First-principles data

Formula	Space group	Case	Theory	Remark	Result	measured
Ga$_{2}$NAs	Cm, no. 8	-	r2SCAN	-	enthalpy of formation -0.25 eV/atom	-
Ge	P4$_{3}$2$_{1}$2, no. 96	-	PBE	-	lattice parameter a 6.013 Å; lattice parameter c 7.160 Å; calculated density 5.591 g cm⁻³; ⟨d$_{NN}$⟩ 2.518 Å; closest interatomic contact involving germanium 2.518 Å	a = 5.93, c = 6.98 Å (γ, tP12, metastable, decompressed from β-Ge), density = 5880 kg/m³ (γ, tP12, metastable, decompressed from high pressure)
cubic perovskite LaAlO$_{3}$	-	sheared by +0.75% between the [110] and [001] axes	PBE	-	energy relative to the unstrained structure 0.295 meV per atom; shear stress 1.126 GPa	-
YSc2GaN4	C2/m	-	r2SCAN	-	theoretical band gap E$_{g}$ 0.88 eV	-
Y$_{2}$Sc$_{2}$GaN$_{5}$	I4/mmm, no. 139	-	PBE	-	cell volume per atom 12.7 A^3/atom	-
LaLuO$_{3}$	R-3c, no. 167	under 12 GPa	PBEsol	-	cell volume per atom 13.5 A^3/atom	-
In2AlGaS6	P1	-	PBEsol	-	m$_{e}$* 0.24 m_0	-
ordered ScIn$_{0.5}$Ga$_{0.5}$O$_{3}$	R3, no. 146	-	LDA	-	theoretical smallest direct gap 3.207 eV	-
PbBr$_{2}$	Cmce, no. 64	under biaxial strain of -0.5% in the (001) plane	GW (G0W0@LDA)	-	theoretical band gap E$_{g}$ 3.77 eV	unstrained PbBr2 (Pnma): band gap = 4.1 eV (8 K, two-photon excitation spectroscopy)
Li2GeTeO6	R3	+1% biaxial strain in the (0001) plane	PBE	-	cell volume per atom 9.9 A^3/atom	-
2H-SiC	P63mc	-	HSE06	-	theoretical smallest direct gap 5.155 eV	SiC (cubic, F-43m): smallest direct gap = 6.0 eV (300 K)
MoSbI	P-6m2, no. 187	-	RPBE	-	electronic density of states near the Fermi level (within about 0.2 eV) 1.079 states/eV per atom	-
HfO2	P42/nmc	-1% uniaxial strain along [001]	PET-OMAD-S (machine-learned potential)	without LO-TO splitting	ω$_{max}$(Γ) 656 cm⁻¹	unstrained HfO2 (monoclinic, P21/c): highest zone-centre phonon = 774 cm⁻¹ (highest Raman-active mode, Raman spectroscopy)
HfZrSe4	P-4m2	-	GW (G0W0@LDA)	-	theoretical band gap E$_{g}$ 0.54 eV	-
β-quartz SiO$_{2}$	-	under biaxial strain of +3% in the (11-20) plane	non-SCC DFTB (tight binding)	-	energy relative to the unstrained structure 15.88 meV per atom; average in-plane normal stress (+ tensile, − compressive) 6.525 GPa	-
WTiS$_{4}$	Imma, no. 74	under 10 GPa	r2SCAN+SOC	doubtful: the average over energy may be far from the value at the Fermi level itself, and can even change the other way	electronic density of states near the Fermi level (within about 0.4 eV) 0.430 states/eV per atom	-
GaAl$_{2}$BN$_{4}$	Pmm2, no. 25	under 4 GPa	rev-vdW-DF2	-	largest B–ligand distance in the first coordination shell 1.470 Å; volumetric change -10.25 %	-
WReS3Te	P3m1	-	PBE	doubtful: it includes the strain energy of another functional's geometry	enthalpy of formation -0.32 eV/atom	-
GeBi2Te4	-	sheet, -0.8% biaxial strain in its plane	PBEsol	without LO-TO splitting	ω$_{max}$(Γ) 183 cm⁻¹	-
wurtzite InSb	P6$_{3}$mc, no. 186	under biaxial strain of +2.4% in the (11-20) plane	PBE	without LO-TO splitting	ω$_{max}$(Γ) 163 cm⁻¹	unstrained InSb (zincblende, F-43m): highest zone-centre phonon = 179.6 cm⁻¹ (300 K, polarized micro-Raman)
Mg$_{4}$As$_{2}$S	P3m1, no. 156	-	LAK	doubtful: the gap is so narrow that the bands may be crossed or inverted	theoretical smallest direct gap 0.132 eV	-
MgCu2-type SrAl$_{2}$	Fd-3m, no. 227	-	PBEsol	-	cell volume per atom 23.0 A^3/atom	-
BaCdF$_{4}$	P4/mmm, no. 123	-	PBE	without LO-TO splitting	ω$_{max}$(Γ) 354 cm⁻¹	-
half-Heusler IrMnSb	-	+2.4% axial strain along [001] at fixed cross-section	PBEsol	-	theoretical band gap E$_{g}$ 0.00 eV	-